Simulation summary

[SevenNet-0 (machine-learned potential)] Li₂ZrTeO₆ [R3], +0.8% biaxial strain in the (0001) plane: volume = 11.3 Å³/atom [measured: unstrained Li2ZrTeO6 (R3): volume 10.70 Å³/atom (diffraction)]
[DFT (r2SCAN)] Ta2O5 [Cmmm]: relative energy vs. the C2/c polymorph = 13.72 meV/atom
[DFT (PBE)] delta-TiCu [P4/mmm]: calculated energy gap = 0.00 eV
[PET-OMat-S (machine-learned potential)] PtPdSi₂ [P2₁/m], -1% biaxial strain in the (010) plane (remark: without LO-TO splitting): top zone-centre optical mode = 392 1/cm
[DFT (PBE)] Nb2C [P-3m1], +0.5% biaxial strain in the (0001) plane: volume = 14.4 Å³/atom
[DFT (r2SCAN)] GaBNAs [R3m] (remark: doubtful: it includes the strain energy of another functional's geometry): enthalpy of formation = -0.37 eV/atom
[DFT (PBEsol)] MnFe₂Pd₃ [Pmmm]: crystal density = 9.887 g/cm3, ⟨dNN⟩ = 2.627 angstrom, a-axis lattice constant = 2.733 angstrom, b-axis length = 3.675 angstrom, unit-cell parameter c = 8.125 angstrom, mean bond length between the Pd site and its 12 nearest neighbours = 2.681 angstrom
[DFT (PBEsol)] MgHgS2 [P-4m2]: crystal density = 5.018 g/cm3, ⟨dNN⟩ = 2.472 angstrom, a-axis lattice constant = 4.113 angstrom, unit-cell parameter c = 5.654 angstrom, mean bond length between the Mg site and its 4 nearest neighbours = 2.447 angstrom
[DFT (PBEsol)] Cu₄O₂SeS [P2], -2.25% biaxial strain in the (001) plane (remark: doubtful): largest S–ligand distance in the first coordination shell = 2.275 angstrom, lattice strain perpendicular to the (001) planes = 1.929 %
[RPBE] L12 NiAu₃: calculated energy gap = 0.00 eV
[DFT (LDA)] NiO, 2D slab, +0.75% biaxial strain in its plane: WF = 5.24 eV
[DFT (LDA)] NbS₂ [P3̄m1]: density of states N(E) averaged over approximately EF ± 0.2 eV = 0.519 states/eV per atom, mean Fermi speed = 5.083 10⁵ m/s
[DFT (PBEsol)] WSiC₂ [P4̄m2]: DOS at the Fermi level = 0.707 states/eV per atom, mean Fermi speed = 4.002 10⁵ m/s
[GFN1-xTB (tight binding)] LiAg₃Cl₂Br₂ [P4mm], +2% uniaxial strain along [100]: strain energy Es = 0.521 meV/atom, tension-positive uniaxial stress = 0.370 GPa
[SevenNet-l3i5+D3(BJ) (machine-learned potential)] parascandolaite (KMgF₃), +0.5% biaxial strain in the (110) plane: volume = 13.0 Å³/atom [measured: unstrained KMgF3 (Pm-3m): volume 12.70 Å³/atom (diffraction)]
[DFT (PBEsol)] In2BSb3 [I-4m2]: softest optical mode frequency at q = 0 (negative if unstable) = 30.78 1/cm
[DFT (PBEsol)] MgInAlO₄ [R3m], +1.2% uniaxial strain along [0001]: mh* (harmonic average over directions) = 2.496 m₀, strain energy Es = 0.926 meV/atom, tension-positive uniaxial stress = 2.362 GPa
[DFT (PBE)] MgZn2O3 [Cmc21]: volume = 12.3 Å³/atom
[PBE+U] K₂CoVF₈ [Cmme]: volume = 15.3 Å³/atom
[PET-OMAD-S+D3(BJ) (machine-learned potential)] Ga₅ScN₆ [P3m1]: G_Hill = 76.84 GPa, E_VRH = 201.6 GPa, C11 = 303.1 GPa, C12 = 124.7 GPa, C13 = 104.2 GPa, C33 = 332.9 GPa
[DFT (PBEsol)] Ta₃VSe₁₀ [Cm]: density of states N(E) averaged over approximately EF ± 0.4 eV = 0.517 states/eV per atom
[WC] ordered Ge₀.₅Sn₁.₅C₃ [Cm]: density of states N(E) averaged over approximately EF ± 0.2 eV = 0.234 states/eV per atom
[hybrid DFT (HSE06)] ordered AlP₀.₅As₀.₅ [Ima2] (remark: doubtful: it includes the strain energy of another functional's geometry): energy relative to the ordered P4̄m2 structure = 0.763 meV/atom
[DFT (PBEsol)] NiZnSb [F-43m]: volume = 16.7 Å³/atom
[DFT (PBEsol)] ZnGa₆SiN₈ [P4̄2m]: a-axis lattice constant = 4.468 angstrom, unit-cell parameter c = 8.911 angstrom, crystal density = 5.825 g/cm3, ⟨dNN⟩ = 1.870 angstrom, minimum distance from Si to its nearest neighbors = 1.773 angstrom, largest Si–ligand distance in the first coordination shell = 1.773 angstrom
[RPBE] Mg₂ZrSiO₆ [R3] (remark: doubtful: it includes the strain energy of another functional's geometry): enthalpy of formation = -2.64 eV/atom
[HSE06@PBE] K₄ZnP₂ [R3̄m], +1% biaxial strain in the (0001) plane, other dimensions held: calculated lowest direct bandgap = 1.589 eV
[DFT (r2SCAN)] Sc2YGa2N5 [R3m]: mh* (harmonic average over directions) = 0.687 m₀
[rev-vdW-DF2] Ga3AlAs4 [P3m1], +3.6% uniaxial strain along [0001]: volume = 24.4 Å³/atom
[vdW-DF-cx] RbCuTaN₂ [P4̄m2], on the lattice of RbCuVN2: density of states N(E) averaged over approximately EF ± 0.2 eV = 0.493 states/eV per atom
[rev-vdW-DF2] Sn [Ia3̄], +1% uniaxial strain along [001]: volume = 34.2 Å³/atom [measured: unstrained Sn (I41/amd): volume 27.05 Å³/atom (diffraction)]
[DFT (PBEsol)] ordered MgS₀.₂₅Se₀.₇₅ [Pm], -3.6% uniaxial strain along [001]: a-axis lattice constant = 6.743 angstrom, b-axis length = 4.244 angstrom, unit-cell parameter c = 6.966 angstrom, crystal density = 3.050 g/cm3, ⟨dNN⟩ = 2.499 angstrom, minimum distance from Se to its nearest neighbors = 2.538 angstrom